Simulation summary

DFT-PBEsol predicts that GeTeO4 (Cmmm) has a bulk modulus of 186 GPa.
DFT-PBEsol gives layered perovskite MnRb2F4 an a-axis lattice constant of 4.213 Å, a c-axis lattice parameter of 13.73 Å, a volumetric mass density of 4.115 g/cm³ and a mean nearest-neighbour distance of 2.289 Å. As measured, MnRb2F4 (I4/mmm) has a = 4.2 Å (single crystal, neutron scattering) and a density of 3.95 g/cm³ (K2NiF4 type, 293 K, pycnometry).
DFT (LDA) gives V2Co (Fm-3m, no. 225) an average DOS within approximately ±0.2 eV of the Fermi level of 1.715 states/eV per atom and a mean Fermi velocity ⟨v_F⟩ of 2.352 10⁵ m/s.
PET-MAD-S 1.6 (machine-learned potential) gives NbSiC2 (P3m1, no. 156) (uniaxially strained by -1.2% along [0001]) a mean atomic volume of 12.2 Å³/atom.
DFT-PBEsol predicts that α-B (R-3m, no. 166) (under uniaxial strain of +1.5% in the [1-100] direction, other dimensions fixed) (remark: without LO-TO splitting) has a highest Γ-point phonon frequency of 1174 cm^-1.
MACE-MPA-0+D3(BJ) (machine-learned potential) gives In4TeSeS2 (P3m1, no. 156) a C44 of 8.99 GPa and a Poisson's ratio ν_H in the Hill approximation of 0.256.
revPBE predicts that Zn2CdS3 (P6_3mc, no. 186) has a mean atomic volume of 22.6 Å³/atom.
DFT-PBE predicts that ordered W0.6Mo0.4 (Fmmm, no. 69) (-1.2% biaxial strain parallel to (100)) has a mean atomic volume of 15.8 Å³/atom.
HSE06@PBE predicts that Hf2SrBaO6 (P4/mmm, no. 123) (+3% biaxial strain parallel to (110)) has a computed minimum direct band gap of 5.299 eV.
DFT-r2SCAN predicts that Al2Ru (I4/mmm, no. 139) has a mean atomic volume of 13.7 Å³/atom.
DFT-PBEsol gives ZrTiBa2O6 (P4mm, no. 99) (remark: doubtful) a computed band-gap energy of 2.33 eV. Measurements on ZrTiBa2O6 (alloy, Pm-3m) find a band gap of 3.3 eV (diffuse reflectance).
DFT-PBE gives Au4N3Br2Cl (C2) (+3% uniaxial strain along [100]) an E(ε) − E(0) of 2.703 meV atom⁻¹ and a uniaxial stress (tension positive) of 1.417 GPa.
PBE+rVV10L predicts that SnTiSe4 (P-3m1, no. 164) (+0.5% biaxial strain parallel to (0001)) has an average DOS within approximately ±0.2 eV of the Fermi level of 0.219 states/eV per atom.
PET-OMat-S (machine-learned potential) predicts that NiPtSi2 (Pmn2_1, no. 31) (3 GPa) has a mean atomic volume of 13.6 Å³/atom.
PET-OMat-S (machine-learned potential) gives Al2Cr3TiC2 (P3m1, no. 156) a ΔH_f of -0.34 eV per atom.
DFT-r2SCAN predicts that PdFe (Pm-3m, no. 221) (1.5 GPa) (remark: not the ground state) has a magnetization M of 1.75 μB/atom. As measured, PdFe (disordered fcc, Fm-3m) at ambient pressure has a saturation moment per atom of 1.5 μB (298 K, atomically disordered).